DFT results

- Ta5C4 in I4/m, (310) surface: r²SCAN γ_surf 2.12 J m-2
- GaTi8N4 in I4/m, neutral missing N atom: r²SCAN total magnetic moment difference (cell with one vacancy minus perfect cell) 0.00 μ_B
- Cu2SnSeS2 in Cmc21: r²SCAN+rVV10 average volume per atom 20.7 Å³/atom
- Rh3CuZn4 in I4/mmm: r²SCAN magnetization M 0.00 Bohr magnetons per atom
- Sr3Fe2O5 in Immm: HSE06 maximum on-site magnetic moment 3.40 μ_B, magnetisation μ_0M 0.00 T, energetic preference for ferromagnetism over the lowest-lying alternative ordering -106 meV per magnetic atom [observed: ordered moment 2.76 μB (for Fe, at 1.4 K, by neutron diffraction, on a powder)]
- RuIr2 in P-3m1: a learned potential, on slabs that it relaxed and DFT didn't average surface energy of the equilibrium crystal shape from slabs relaxed with a machine-learned potential rather than DFT 3.16 J m-2, relative area of the predominant {hkl} family on the equilibrium crystal shape (ECS), from MLIP-optimized slabs without DFT reoptimization 49 %, flatness of the Wulff polyhedron based on surface slabs relaxed only with a machine-learned force field 1.113, Wulff shape elongation (MLIP-relaxed slabs, no DFT relaxation) 1, ECS sphericity from MLFF-relaxed slabs without DFT relaxation 0.91
- Na2HgSnTe4 in I-4: r²SCAN+rVV10 magnetization M 0.00 Bohr magnetons per atom
- Ge2As2Te5 in P-3m1: vdW-DF-cx elongation of the equilibrium morphology 1, flatness of the equilibrium crystal habit 2.03, Wulff area fraction of the main facet family 47 %, area-averaged γ of the equilibrium crystal shape (ECS) 0.34 J m-2, formation energy of a 5 nm nanoparticle 0.035 eV/atom, equilibrium crystal shape (ECS) sphericity Ψ 0.84
- Ba5Ga4Se10 in Fmm2, start: r²SCAN: GW (G0W0 from r²SCAN) computed band gap 3.39 eV
- CaNi4P3 in P4/mmm: r²SCAN+rVV10 average volume per atom 13.0 Å³/atom
- CdZn3Se4 in P-43m, (310) face: r²SCAN+rVV10 (remark: perhaps lowered by a distortion) γ_surf 0.69 J m-2
- Nb2PtAl3 in P6_3/mmc, (20-21) face: r²SCAN γ_surf 2.21 J m-2
- NaCuHfSe3 in Pnma, (100) surface: r²SCAN+rVV10 ionization potential (semilocal DFT) 3.48 eV, EA (semi-local DFT) 2.93 eV
- Fe3Ga2Si4 in Cmcm: HSE06 computed band gap 0.00 eV
- NbCo47Ga16 in Fmm2: r²SCAN magnetization M 1.22 Bohr magnetons per atom
- SrSn2O3 in Pnma: r²SCAN electronic part of the relative permittivity at the r²SCAN level 6.01
- In2AlAs3 in I-4m2: r²SCAN+rVV10 computed E_g (direct) 0.83 eV
- VB3 in C2/m, dilute Y solute: r²SCAN Y solution energy E_sol 3.23 eV, solution energy of Y referenced to its chemical potential at saturation 6.67 eV, Y-induced volume change per dopant atom 13.3 Å3
- NaPO3 in P-1: r²SCAN bulk elastic modulus 49 GPa
- Ni3CoO6 in R-3: r²SCAN G 102 GPa, Young's modulus of elasticity 267 GPa
- CaZn3Ga in I4mm, (103) face: r²SCAN γ_surf 0.94 J m-2
- 1T-titanium disulfide in P-3m1: r²SCAN+D4 elongation of the equilibrium morphology 1, flatness of the equilibrium crystal habit 3.96, Wulff area fraction of the main facet family 61 %, area-averaged γ of the equilibrium crystal shape (ECS) 0.31 J m-2, formation energy of a 5 nm nanoparticle -1.453 eV/atom, equilibrium crystal shape (ECS) sphericity Ψ 0.69
- NaCuTe2 in P4/nmm: r²SCAN+rVV10 mass density 5.65 g/cm^3, energy above the convex hull of competing phases 35 meV per atom, cohesion energy 3.01 eV/atom, total density of states (TDOS) at E_F 0.39 per eV per atom
- MgHf5N6 in C2/m: PBEsol, for its lowest face surface formation energy per unit area 1.66 J m-2, work function 2.13 eV